{"formula": "Ca2F3Cl", "sg": "R3m", "case": "at 2 GPa", "xc": "GGA-PBE", "volume [Å3/atom]": 16.8}
{"formula": "tetragonal Sr2AsNbO6", "sg": "P4/mmm", "xc": "GGA-PBEsol", "volume [Å3/atom]": 13.4}
{"formula": "argutite (germania)", "xc": "GGA-PBE", "volume [Å3/atom]": 9.7, "lab value": "volume 9.20 Å³/atom (diffraction)"}
{"formula": "tetragonal CaZrO3 (calcium zirconate)", "sg": "P4mm", "xc": "GGA-PBEsol", "volume [Å3/atom]": 14.0, "lab value": "CaZrO3 (Pm-3m): volume 12.99 Å³/atom (diffraction)"}
{"formula": "orthorhombic Ag6AlPb", "sg": "Pmm2", "xc": "MACE-MPA-0 (machine-learned potential)", "volume [Å3/atom]": 19.0}
{"formula": "trigonal CoCuSbP", "sg": "P3m1", "case": "+2% biaxial strain in the (11-20) plane", "xc": "r2SCAN meta-GGA", "volume [Å3/atom]": 15.9}
{"formula": "2H-tungsten diselenide", "sg": "P6_3/mmc", "xc": "PBE+D3(BJ)", "volume [Å3/atom]": 19.9, "lab value": "volume 20.26 Å³/atom (diffraction)"}
{"formula": "TiO2", "sg": "P3121", "case": "+0.75% uniaxial strain along [0001]", "xc": "GFN1-xTB (tight binding)", "volume [Å3/atom]": 17.0, "lab value": "unstrained TiO2 (P42/mnm): volume 10.41 Å³/atom (diffraction)"}
{"formula": "TiCu", "sg": "P-6m2", "xc": "GGA-PBEsol", "volume [Å3/atom]": 13.8, "lab value": "TiCu (P4/mmm): volume 14.08 Å³/atom (diffraction)"}
{"formula": "trigonal PbMgS2", "sg": "P3m1", "xc": "DFT-LDA", "volume [Å3/atom]": 27.0}
{"formula": "rhombohedral TiZr2Ge", "sg": "R-3m", "xc": "r2SCAN meta-GGA", "remark": "not the ground state", "volume [Å3/atom]": 19.3}
{"formula": "monoclinic CrGa4", "sg": "C2/m", "case": "-2% biaxial strain in the (001) plane", "xc": "PET-OMat-S (machine-learned potential)", "remark": "doubtful: it relaxed to a cell whose proportions differ from the given one's by over 8%", "volume [Å3/atom]": 15.0}
{"formula": "tetragonal TaW2Mo2", "sg": "I4/mmm", "xc": "MACE-MPA-0 (machine-learned potential)", "volume [Å3/atom]": 16.3}
{"formula": "zinc-blende beryllium selenide", "sg": "F-43m", "xc": "GFN1-xTB (tight binding)", "volume [Å3/atom]": 17.0}
{"formula": "cubic InCd3", "sg": "Pm-3m", "xc": "r2SCAN meta-GGA", "volume [Å3/atom]": 22.7}
{"formula": "monoclinic MgCdZn6O8", "sg": "Cm", "case": "+0.5% biaxial strain in the (001) plane", "xc": "GGA-PBEsol", "volume [Å3/atom]": 12.3}
{"formula": "monoclinic ordered TiSi0.5Ge0.5", "sg": "C2/m", "xc": "AM05", "volume [Å3/atom]": 14.8}
{"formula": "monoclinic TiNbMoSi6", "sg": "P2", "case": "+2.25% biaxial strain in the (001) plane", "xc": "r2SCAN meta-GGA", "volume [Å3/atom]": 14.5}
{"formula": "tetragonal Hf2GeSiO8", "sg": "I-4", "case": "+2.4% biaxial strain in the (110) plane", "xc": "GGA-PBEsol", "volume [Å3/atom]": 10.2}
{"formula": "tetragonal ordered AuBr0.5Cl0.5", "sg": "I4_1md", "xc": "SevenNet-0+D3(BJ) (machine-learned potential)", "volume [Å3/atom]": 26.7}
{"formula": "rhombohedral ordered GaP0.6Sb0.4", "sg": "R3m", "xc": "SCAN", "volume [Å3/atom]": 23.5}
{"formula": "Si", "sg": "Ia-3", "xc": "GGA-PBE", "volume [Å3/atom]": 18.5, "lab value": "volume 18.26 Å³/atom (diffraction)"}
{"formula": "tetragonal ordered Si2.5Ge1.5C", "sg": "I-4m2", "case": "+2% biaxial strain in the (001) plane", "xc": "GFN1-xTB (tight binding)", "volume [Å3/atom]": 17.8}
{"formula": "orthorhombic Pd3AuCu4", "sg": "Pmm2", "case": "-3% uniaxial strain along [001]", "xc": "GGA-PBEsol", "volume [Å3/atom]": 13.2}
{"formula": "monoclinic IrPdNi2Si4", "sg": "Pm", "xc": "GGA-PBEsol", "volume [Å3/atom]": 13.2}
{"formula": "CuAu-ordered Al0.5Ga0.5As", "sg": "P-4m2", "xc": "GGA-PBEsol", "volume [Å3/atom]": 23.0}
{"formula": "HfZrO4", "sg": "P-4m2", "case": "at 6 GPa", "xc": "r2SCAN meta-GGA", "volume [Å3/atom]": 10.8}
{"formula": "monoclinic Ge2Sb2Te5 (GST)", "sg": "Cm", "xc": "GGA-PBEsol", "volume [Å3/atom]": 29.9}
{"formula": "monoclinic Au2PTe3I2", "sg": "Pm", "case": "-2% biaxial strain in the (001) plane", "xc": "GGA-PBE", "volume [Å3/atom]": 30.2}
{"formula": "rhombohedral Y2PbTiO6", "sg": "R32", "xc": "GGA-PBEsol", "volume [Å3/atom]": 14.5}
{"formula": "rhombohedral HfTi4C2N3", "sg": "R3m", "case": "+1% biaxial strain in the (0001) plane", "xc": "PET-OMat-S (machine-learned potential)", "volume [Å3/atom]": 10.5}
{"formula": "LaAlO3", "sg": "P3m1", "xc": "SevenNet-0 (machine-learned potential)", "volume [Å3/atom]": 14.1, "lab value": "LaAlO3 (Pm-3m): volume 11.08 Å³/atom (diffraction)"}